Computed values

[DFT (r2SCAN)] Ti4Nb3(110) surface (space group I4/mmm), 11.5 Å film: density of states within about 0.2 eV of the Fermi energy = 1.521 states/eV per atom
[DFT (r2SCAN)] Mg3Ga2O6 (space group R3m), point defect Va(Ga)[0] (5-fold site), 33-atom cell: total magnetic moment per cell = 3 μB, maximum local spin moment = 0.672 μB
[DFT (r2SCAN)] Cu2HPS4 (space group P1): E_f = -0.31 eV atom⁻¹
[HISS] Ag2HgBr4 (silver tetrabromomercurate) (space group I-42m), (101) facet, 16.1 Å film: calculated electronic band gap = 3.06 eV
[MACE-MPA-0 (machine-learned potential)] ScCrO4 (space group I41/amd), (110) surface, 4.8 Å film: γ_surf = 0.59 J m⁻²
[DFT (r2SCAN)] Zr5Sb3 (space group P6_3/mcm), point defect Va(Zr)[0] (5-fold site), 32-atom cell: average outward relaxation of the first-neighbor shell around the defect = -0.104 Å, largest atomic shift in the host crystal = 0.231 Å
[DFT (LDA)] LaZrGe (space group I4/mmm), point defect Bi(Ge), 1 in 10 (remark: doubtful: it includes the strain energy of another functional's geometry): substitution energy E_sub = 0.09 eV
[PBEsol+DMFT] Fe7Al4Ge6 (space group Im-3m), point defect Co(Fe) (6-fold site), 1 in 14: max. long-lived d moment (PM state) = 1.077 μB, maximum short-time (τ = 0) d-shell moment = 1.925 μB
[PET-OMAD-S (machine-learned potential)] ordered Mo0.5W0.5Pt (space group C2/m): S-wave velocity of the polycrystalline material = 2.783 km/s, elastic-constant Debye temperature TD = 375.3 K
[DFT (r2SCAN)] Sr2IrZn (space group R3m), (11-20) surface, 10.8 Å film: density of states within about 0.2 eV of the Fermi energy = 0.621 states/eV per atom
[optB88-vdW] Hf2NbCN2 (space group I4mm): density of states within about 0.4 eV of the Fermi energy = 0.322 states/eV per atom
[DFT (PBEsol)] double perovskite lanthanum zinc titanate: average volume per atom = 12.2 A^3/atom; vs experiment: volume 12.33 Å³/atom (diffraction)
[DFT (PBEsol)] Ta2Ni3Zn (space group P63/mmc): bulk elastic modulus = 224 GPa
[AM05] KGaSe2 (space group C2/c): average volume per atom = 31.0 A^3/atom
[r2SCAN+D3(BJ)-ATM] VAlF5(001) surface (space group Immm), 3.8 Å film: total magnetic moment per atom = 0.43 μ_B/atom
[hybrid DFT (HSE06)] Fe2Ni3Cu(101) surface (space group P4/mmm), 12.1 Å film: total magnetic moment per atom = 1.43 μ_B/atom